Simulation summary

[LDA+U] double perovskite Ca₂CoWO₆, neutral V_{W} center, 40-atom supercell: total spin moment per cell = 14 μB, largest atomic spin magnetic moment = 3.031 μB
[DFT (PBEsol)] MgHgO₂ (R3̄m): computed largest gap near EF = 1.954 eV, computed energy gap between occupied and unoccupied states = 1.954 eV
[DFT (r2SCAN)] Ca₃Zn₂Si₄(010) surface (C2/m), 6.1 Å thick film (remark: doubtful: the cell's symmetry or starting geometry may have kept it from a lower structure): work function φ = 3.78 eV
[hybrid DFT (HSE06)] CsCrSe₂(112̄0) surface (R3̄m), 5.8 Å thick film: magnetic moment = 0.75 Bohr magnetons per atom
[mBJ] Cd₄MgZn₃O₈ (P1): electron effective mass = 0.31 m₀
[r2SCAN+rVV10] SrCoSeO₆(112̄0) surface (P312), 7.3 Å thick film: computed electronic band gap = 0.74 eV
[hybrid DFT (HSE06)] Ba₂LaRuO₆ (R3̄) (remark: not the ground state): computed largest gap near EF = 2.262 eV, computed energy gap between occupied and unoccupied states = 2.262 eV, largest atomic spin magnetic moment = 2.205 μB; vs measured: Ba2LaRuO6 (P-1): ordered moment = 1.96 μB (powder, for Ru, neutron diffraction)
[AM05] Mg₂C₃ (C2/m), Cd_{Mg} center, substituted fraction x = 1/24 (remark: doubtful: it includes the strain energy of another functional's geometry): substitution energy E_sub = 1.96 eV
[DFT (r2SCAN)] Ag₂S₃(100) surface (Fdd2), 15.0 Å thick film: EA = 4.31 eV
[DFT (r2SCAN)] Ge3S2I2 (C2/m): direction-averaged hole mass mh (harmonic mean) = 0.166 m₀
[hybrid DFT (HSE06)] Ti₄CuAl₅ (P3m1), Zn_{Al} center (site 4 of 5), substituted fraction x = 1/20: near-Fermi-level density of states (DOS, window half-width ≈ 0.4 eV) = 0.499 states/eV per atom
[hybrid DFT (HSE06)] Ga7NP3As3 (Cm), Si substituting for P (site 2 of 3), 1 in 9 (remark: doubtful: the cells may differ in a second way, such as a distortion that only some of them made, so their differences needn't come from the stated change): computed largest gap near EF = 0.609 eV, computed energy gap between occupied and unoccupied states = 0.000 eV
[EAM (force field)] FeCo₂Ni(112̄0) surface (R3m), 6.2 Å thick film: surface formation energy = 2.09 J/m²
[DFT (PBEsol)] Cd₂Hg₂Zn₄Se₅S₃ (Pm): E_form = -0.51 eV atom⁻¹
[vdW-DF3-opt1] chalcopyrite CuInSe2 (I-42d): computed energy gap between occupied and unoccupied states = 0.000 eV
[DFT (r2SCAN)] YRhGa (Pnma): a-axis length = 6.795 angstrom, cell length b = 4.310 angstrom, lattice parameter c = 7.715 angstrom